| Crystal | Symmetry | System | Theory | Result | experiment |
|---|---|---|---|---|---|
| InAlP2 | P3m1, No. 156 | - | GGA-PBE | c33 146.1 GPa; c44 30.49 GPa; isotropic Poisson ratio (VRH) 0.274; empirically predicted hardness H_V 5.592 GPa; isotropic aggregate V_P 5.750 km s⁻¹; S-wave velocity of the polycrystalline material 3.207 km s⁻¹ | - |
| ZrCuAl2 | P4/nmm | - | GGA-PBEsol | c33 162.4 GPa; c44 59.07 GPa; isotropic Poisson ratio (VRH) 0.257; isotropic aggregate V_P 6.042 km s⁻¹; S-wave velocity of the polycrystalline material 3.456 km s⁻¹; Debye characteristic temperature from elastic data 450.6 K | - |
| β-gallium(II) sulfide | - | constrained to the GaSe lattice | PBE+D3(BJ) | c33 7.17 GPa; c44 5.71 GPa; isotropic Poisson ratio (VRH) 0.120 | unstrained GaS (P63/mmc): C33 = 36 GPa (295 K, ultrasound), C44 = 12 GPa (single crystal) |
| beta-silicon nitride | - | - | GGA-PBE | c33 520.4 GPa; c44 99.67 GPa; isotropic Poisson ratio (VRH) 0.281; empirically predicted hardness H_V 18.09 GPa; isotropic aggregate V_P 11.21 km s⁻¹; S-wave velocity of the polycrystalline material 6.187 km s⁻¹ | C33 = 574 GPa (β, single crystal), C44 = 117 GPa (β, gas-pressure sintered polycrystal, single-crystal constants derived from X-ray elastic constants via Kröner model, X-ray diffraction), Poisson's ratio = 0.27 (ceramic, hot-pressed, 99-100% dense), Knoop hardness = 1600 kgf/mm² (β), longitudinal speed of sound = 10600 m/s (β, ceramic, sintered, acicular grains in fine-grained matrix); Si3N4 (phase not stated): transverse speed of sound = 6.25 km/s (approximate) |
| Cd2SeTe | P-4m2 | - | GGA-PBEsol | c33 56.29 GPa; c44 20.22 GPa; isotropic Poisson ratio (VRH) 0.358; isotropic aggregate V_P 3.382 km s⁻¹; S-wave velocity of the polycrystalline material 1.589 km s⁻¹; Debye characteristic temperature from elastic data 169.3 K | - |
| GaN (gallium nitride) | P-6m2, No. 187 | - | optB88-vdW | c33 29.55 GPa; c44 14.70 GPa | - |
| Sc3InN4 | P4/mmm, No. 123 | - | RPBE | c33 294.5 GPa; c44 138.3 GPa; isotropic Poisson ratio (VRH) 0.212; isotropic aggregate V_P 7.986 km s⁻¹; S-wave velocity of the polycrystalline material 4.826 km s⁻¹; Debye characteristic temperature from elastic data 689.5 K | - |
| wurtzite aluminum nitride | - | - | GGA-PBE | c33 355.1 GPa; c44 112.6 GPa; isotropic Poisson ratio (VRH) 0.240; empirically predicted hardness H_V 18.39 GPa; isotropic aggregate V_P 10.54 km s⁻¹; S-wave velocity of the polycrystalline material 6.166 km s⁻¹ | C33 = 390 GPa (wurtzite, 300 K), C44 = 125 GPa (wurtzite, 298 K), Poisson's ratio = 0.25 (ceramic, hot-pressed), Knoop hardness = 1230 kgf/mm² (hexagonal, load 1 kgf), longitudinal speed of sound = 10.79 km/s (ceramic, average over several tests, plate impact tests), transverse speed of sound = 6333 m/s (wurtzite) |
| HgGa2S4 | P-42m | - | GGA-PBE | c33 57.64 GPa; c44 25.11 GPa; isotropic Poisson ratio (VRH) 0.280; isotropic aggregate V_P 3.913 km s⁻¹; S-wave velocity of the polycrystalline material 2.164 km s⁻¹; Debye characteristic temperature from elastic data 250.2 K | - |
| Sc2GaN3 | P-3m1, No. 164 | - | GGA-PBE | c33 408.2 GPa; c44 85.87 GPa | - |
| CaCu5 | P6/mmm | - | r²SCAN | c33 197.5 GPa; c44 50.60 GPa; isotropic Poisson ratio (VRH) 0.311; isotropic aggregate V_P 4.939 km s⁻¹; S-wave velocity of the polycrystalline material 2.588 km s⁻¹; Debye characteristic temperature from elastic data 351.5 K | - |
| rutile-type silica | - | - | GGA-PBEsol | c33 716.2 GPa; c44 241.5 GPa; isotropic Poisson ratio (VRH) 0.210; isotropic aggregate V_P 11.68 km s⁻¹; S-wave velocity of the polycrystalline material 7.073 km s⁻¹; Debye characteristic temperature from elastic data 1170 K | C33 = 776 GPa (stishovite (rutile structure), 298 K), C44 = 252 GPa (stishovite (rutile structure), 298 K), Poisson's ratio = 0.204 (ultrasonic sound velocities), longitudinal speed of sound = 11.92 km/s (stishovite, 300 K), transverse speed of sound = 7.36 km/s (stishovite, 298 K, isotropic average from elastic moduli), Debye temperature = 1217 K (stishovite, 298 K, from elastic constants, from room-temperature elastic moduli) |
| Mo2S3Se | P3m1, No. 156 | - | optB88-vdW | c33 56.39 GPa; c44 14.02 GPa; isotropic Poisson ratio (VRH) 0.241 | - |
| CaPdBr6 | R-3 | - | RPBE | c33 38.39 GPa; c44 10.51 GPa; isotropic Poisson ratio (VRH) 0.329; isotropic aggregate V_P 2.738 km s⁻¹; S-wave velocity of the polycrystalline material 1.384 km s⁻¹; Debye characteristic temperature from elastic data 147.0 K | - |
| greenockite (cadmium sulphide) | - | - | GGA-PBEsol | c33 95.55 GPa; c44 15.01 GPa; isotropic Poisson ratio (VRH) 0.371; isotropic aggregate V_P 4.187 km s⁻¹; S-wave velocity of the polycrystalline material 1.893 km s⁻¹; Debye characteristic temperature from elastic data 217.9 K | C33 = 93.61 GPa (hexagonal, single crystal, 298 K), C44 = 14.3 GPa (hexagonal, single crystal), Poisson's ratio = 0.364 (isotropic average of measured elastic constants), longitudinal speed of sound = 4.47 km/s, transverse speed of sound = 1.8 km/s (300 K), Debye temperature = 219 K (wurtzite, 0 K) |
| PbSi2C3 | P63mc, No. 186 | - | GGA-PBEsol | c33 421.6 GPa; c44 88.22 GPa; isotropic Poisson ratio (VRH) 0.219; isotropic aggregate V_P 7.015 km s⁻¹; S-wave velocity of the polycrystalline material 4.208 km s⁻¹; Debye characteristic temperature from elastic data 594.3 K | - |